Calculated properties

* anti-CdCl2-type Cs$_2$O, +2.4% (0001) biaxial strain, out-of-plane dimension fixed: DFT (r2SCAN) (remark: without LO-TO splitting) maximum zone-center phonon frequency (no LO-TO splitting) 266 1/cm
* TaTiRe$_2$ (No. 10), -1% isotropic strain within the (001) plane: PET-OMAD-S (machine-learned potential) strain-induced change in total energy 3.073 meV atom⁻¹, mean in-plane stress (negative in compression) -3.244 GPa
* GeSi2C3 (P63mc), -0.8% biaxial strain in the (11-20) plane: GLLB-SC calculated band gap 3.10 eV
* MnZrO$_3$ (No. 161), -2% isotropic strain within the (0001) plane: DFT (PBE) (remark: doubtful) hole conductivity effective mass (directional harmonic mean) 6.360 m_e
* InFeO$_3$ (No. 194), -1% isotropic strain within the (0001) plane: DFT (PBEsol) lattice parameter a 3.273 angstrom, lattice parameter c 11.92 angstrom, density 6.568 g/cc, mean nearest-neighbour distance 1.955 angstrom, minimum distance from O to its nearest neighbors 1.890 angstrom, maximum first-shell O–neighbour separation r$_{max}$ 1.912 angstrom [experimental value: unstrained InFeO3 (P63/mmc): a = 3.326, c = 12.191 Å (298 K, synchrotron X-ray powder diffraction)]
* CuSe$_2$NbO$_7$ (No. 63): r2SCAN+D3(BJ) density 4.895 g/cc, mean nearest-neighbour distance 1.800 angstrom, lattice parameter a 10.83 angstrom, b-axis lattice constant 7.436 angstrom, lattice parameter c 7.186 angstrom, mean bond length between the Cu site and its 4 nearest neighbours 2.236 angstrom
* MgCdHF$_3$ (No. 63), at 12 gigapascals: GW (G0W0 from PBE) calculated lowest direct bandgap 8.447 eV
* Cu$_4$In$_3$GaO$_8$ (No. 164), +1.5% isotropic strain within the (0001) plane: MACE-MPA-0 (machine-learned potential) average volume per atom 13.9 Å^3/atom
* AgCuO$_2$ (No. 12), -3% isotropic strain within the (001) plane: PBE+rVV10L DOS near E$_F$ (about ±0.2 eV) 0.337 states/eV per atom, Fermi-surface average of v$_F$ 2.094 10⁵ m/s, strain-induced change in total energy 10.05 meV atom⁻¹, mean in-plane stress (negative in compression) -4.129 GPa
* SnSi$_3$C$_4$ (No. 215): DFT (r2SCAN) hole conductivity effective mass (directional harmonic mean) 0.570 m_e
* ScInN$_2$ (No. 166): DFT (PBE) wavenumber of the lowest-lying optical phonon at the Brillouin zone centre (negative if imaginary) 123.8 1/cm, average ε$_∞$ 9.253
* W$_2$MoSi$_6$ (No. 21), +1% isotropic strain within the (001) plane: hybrid DFT (HSE06) calculated band gap 0.30 eV
* CsLaCl4 (R-3m), at 3 GPa: SevenNet-0 (machine-learned potential) average volume per atom 31.1 Å^3/atom
* Cd$_2$SSe (No. 123), space group Pmm2 prior to optimization: PW91+SOC (remark: doubtful) DOS near E$_F$ (about ±0.2 eV) 0.104 states/eV per atom
* InGaSe2Te (R3m), at 2 GPa: DFT (LDA) average volume per atom 23.1 Å^3/atom
* MnFeCo$_3$Ni$_3$ (No. 166), -1.5% isotropic strain within the (0001) plane: DFT (PBEsol) magnetization M 1.34 Bohr magnetons per atom
* ScAlBN3 (P3m1): DFT (PBEsol) (remark: doubtful) effective mass of electrons 2.36 m_e
* CaSrTi$_2$O$_6$ (No. 38): MACE-MPA-0 (machine-learned potential) ΔH$_f$ -3.27 eV per atom
* Pb$_2$CoVO$_6$ (No. 12): DFT (r2SCAN) maximum spin magnetic moment on a single atom 2.940 μB
* VNbCSi (No. 160): DFT (PBE) average volume per atom 13.0 Å^3/atom
* ScGa$_2$AlO$_6$ (No. 146): DFT (PBE) density 5.018 g/cc, mean nearest-neighbour distance 1.942 angstrom, lattice parameter a 5.093 angstrom, lattice parameter c 13.58 angstrom, mean bond length between the Ga site and its 6 nearest neighbours 2.038 angstrom
* CdI2-type HfS$_2$: PBE+D3(BJ) average volume per atom 21.5 Å^3/atom
* CaY$_6$Li (No. 187): DFT (PBE) average volume per atom 32.3 Å^3/atom
* SrAl2HfO6 (P4/mmm), at 3 GPa: DFT (PBE) (remark: doubtful) hole conductivity effective mass (directional harmonic mean) 0.856 m_e
* PbBi (No. 12), +0.8% isotropic strain within the (001) plane: DFT (r2SCAN) (remark: doubtful: it relaxed to a cell whose proportions differ from the given one's by over 8%) DOS near E$_F$ (about ±0.2 eV) 0.527 states/eV per atom, strain-induced change in total energy 0.765 meV atom⁻¹, mean in-plane stress (negative in compression) 0.405 GPa
* BaSrNI (No. 160): HSE06@PBE calculated lowest direct bandgap 2.596 eV
* CuSn$_4$ (No. 68): r2SCAN+D3(BJ) average volume per atom 23.4 Å^3/atom
* PdAuSn$_4$Sb$_4$ (No. 21), uniaxial [010] strain of +2.4%, laterally clamped: DFT (PBEsol) stress along the uniaxial loading direction (positive for tension) 2.205 GPa
* GeCr2O4 (Fd-3m): SevenNet-l3i5 (machine-learned potential) (remark: not the ground state) bulk modulus 200 GPa
* TaC (No. 187), in the WC lattice: DFT (PBEsol) (remark: without LO-TO splitting) maximum zone-center phonon frequency (no LO-TO splitting) 639 1/cm
* hexagonal GeSb$_4$Te$_7$, uniaxial strain ε = +1% along [0001]: rev-vdW-DF2 lattice parameter a 4.300 angstrom, lattice parameter c 23.86 angstrom, density 6.316 g/cc, mean nearest-neighbour distance 3.032 angstrom, minimum distance from Sb to its nearest neighbors 3.023 angstrom, maximum first-shell Sb–neighbour separation r$_{max}$ 3.198 angstrom [experimental value: unstrained GeSb4Te7 (P-3m1): a = 4.27, c = 23.84 Å (powder, X-ray diffraction); unstrained GeSb4Te7 (trigonal, P-3m1): density = 6.503 g/cm³ (calculated from lattice parameters)]
* In2AlGaSbAs3 (R3m): DFT (PBE) average volume per atom 28.3 Å^3/atom